| crystal | symmetry | method | result | observed |
|---|---|---|---|---|
| tetragonal SrO₂ | I4/mmm, #139 | r2SCAN | frequency of the highest optical mode at q = 0 neglecting LO–TO splitting 928 1/cm; dS/dΩ of the strongest Raman line within 120–400 cm⁻¹ 0.0 10⁻⁹ per cm and steradian; total Raman dS/dΩ (non-LO modes, 120–400 cm⁻¹) 0.0 10⁻⁹ per cm and steradian | highest zone-centre phonon = 865 cm⁻¹ (powder, Raman) |
| scheelite-type LiLuF₄ | - | r2SCAN | off-diagonal share of the lattice thermal conductivity at room temperature from r2SCAN Boltzmann transport 8 %; anisotropy factor κ_lat(max)/κ_lat(min) at room temperature from the BTE with the r2SCAN meta-GGA 1.19; smallest eigenvalue of the κ_L tensor at room temperature (r2SCAN-BTE) 5.01 W/mK; mean phonon Γ/ω (r2SCAN, 300 K) 2.3 %; κ_L along the highest-κ direction at room temperature (r2SCAN, BTE) 5.95 W/mK; phonon mean free path at which the normalized cumulative κ_L reaches 0.5 (BTE with r2SCAN, T = 300 K) 42.3 nm | - |
| TiTcSi4 | P4/mmm | r2SCAN | magnetic moment per atom 0.0 μ_B/atom | - |
| monoclinic K₂MnBr₂F₄ | C2/m, #12 | r²SCAN+U | formation energy per atom -2.4 eV per atom | - |
| NaSr2ReO6 | I4/m | r2SCAN | volume 13 Å3/atom | - |
| monoclinic HfSi₁₇N₂₄ | Pm, #6 | r2SCAN | density 3.67 g cm⁻³; E_compound − E_competing phases 42 meV/atom; energy of cohesion 6.05 eV per atom | - |
| tetragonal NaBiS₂ | P4/nmm, #129 | r²SCAN+rVV10 | volume 24 Å3/atom | - |
| hexagonal Ca₂GaGe₃ | P6₃/mmc, #194 | r2SCAN | theoretical band gap 0.0 eV | - |